Calculated properties

According to PBEsol, Cu3TaS4 (P-43m) (remark: without LO-TO splitting) has a highest phonon wavenumber at q = 0 (without LO–TO splitting) of 410 cm⁻¹. When Cu3TaS4 (P-43m) is measured, the highest zone-centre phonon is 413 cm⁻¹ (nanostructure, Raman).

According to r²SCAN+D3(BJ), ordered GaTe0.125Se0.875 (P3m1, No. 156) (uniaxial ε_[11-20] = +1.5%, ε_⊥ = 0) has a lowest zone-centre optic mode frequency (negative when imaginary) of 11.18 cm⁻¹.

According to Stillinger-Weber (force field), ordered Cd0.5Hg0.25Zn0.25Se0.75S0.25 (Pmm2, No. 25) ((001) in-plane biaxial strain of +1.2%) (remark: without LO-TO splitting) has a highest phonon wavenumber at q = 0 (without LO–TO splitting) of 411 cm⁻¹.

At the PET-OMat-S (machine-learned potential) level, chalcopyrite cadmium tin diarsenide (I-42d, No. 122) shows an E_form of -0.1 eV per atom. Experiment gives it a formation enthalpy of -60.7 kJ/mol.

According to LDA, Pt4Mg3In5 (P-43m, No. 215) has a computed electronic band gap of 0.0 eV.

At the PET-OMAD-S (machine-learned potential) level, ordered Cd0.75Zn0.25Pt (I4/mmm, No. 139) shows a lowest zone-centre optic mode frequency (negative when imaginary) of 68.60 cm⁻¹.

According to r²SCAN+SOC, ordered Ga0.4Al0.2In0.4As (R3m, No. 160) has an E_form of -0.4 eV per atom.

At the LDA level, Ti2Si (P-62m, No. 189) shows an E_form of -0.7 eV per atom.

According to HSE06, Al4AsS3 (I4/mmm) has an E_form of -0.5 eV per atom.

At the HSE06 level, Y2Pt3AuAl2 (P3m1, No. 156) (lattice fixed to that of Y2Pt3NiAl2) shows a computed electronic band gap of 0.0 eV.

According to PBEsol, ordered Ba2Si0.25Ge0.75O4 (Pm, No. 6) has an E_form of -2.7 eV per atom.

At the HSE06 level, CaIn2Se4 (Fd-3m, No. 227) shows a computed electronic band gap of 1.8 eV.

According to r2SCAN, VPbO2 (R-3m, No. 166) (-1% [11-20] uniaxial strain) has a maximum local spin moment of 1.590 Bohr magnetons.

At the optB88-vdW level, burnt lime (P63/mmc, No. 194) shows an average volume per atom of 14 A^3/atom. Experiment gives CaO (Fm-3m) a volume of 13.97 Å³/atom (293 K, diffraction).

According to HISS+SOC, orthorhombic perovskite yttrium indate has an average volume per atom of 13 A^3/atom. Experimentally, YInO3 (P63cm) has a volume of 13.86 Å³/atom (diffraction).

At the optB88-vdW level, TiMo5Al2C4 (P3m1, No. 156) (lattice fixed to that of TiNb5Al2C4) shows a DOS near E_F (about ±0.4 eV) of 0.733 states/eV per atom.

According to r2SCAN, ordered InGa0.5Al0.5Sb0.5As2.5 (Cm, No. 8) (+1.5% [001] uniaxial strain) has a lattice parameter a of 21.04 Å, a cell parameter along the b axis of 4.155 Å, a lattice parameter c of 6.266 Å, a density ρ of 5.080 g cm⁻³, a mean distance to the closest neighbouring atom of 2.519 Å and a shortest Al–neighbor distance in the first coordination shell of 2.441 Å.

According to PBEsol, SrSb2HfO6 (R3, No. 146) (remark: doubtful) has a harmonic average of the effective mass of holes over crystal directions of 4.813 m0.

At the MACE-MPA-0 (machine-learned potential) level, Mg3Sc2Os (P4/mmm) shows a stiffness matrix element C44 of 39.15 GPa, a Poisson's ratio (Hill) of 0.243, a speed of sound (longitudinal, polycrystalline) of 4.505 km/s, a polycrystalline shear wave velocity of 2.625 km/s and a Debye temperature (elastic) of 311.9 K.

At the HSE06 level, SnHg4Se5 (I-4, No. 82) shows a lowest zone-centre optic mode frequency (negative when imaginary) of 20.70 cm⁻¹.

According to PET-OMat-S (machine-learned potential), MgZnPb2As4 (I-4) (-1.2% uniaxial strain along [100]) (remark: without LO-TO splitting) has a highest phonon wavenumber at q = 0 (without LO–TO splitting) of 286 cm⁻¹.

At the LDA level, ScZr3N (Pm-3m) shows an average volume per atom of 18 A^3/atom.

According to rVV10, CdCrSn (P4/nmm, No. 129) has an E_form of 0.3 eV per atom.

According to r²SCAN+SOC, ordered AgGe0.5Sn0.5 (P4/mmm, No. 123) has a DOS near E_F (about ±0.2 eV) of 0.345 states/eV per atom.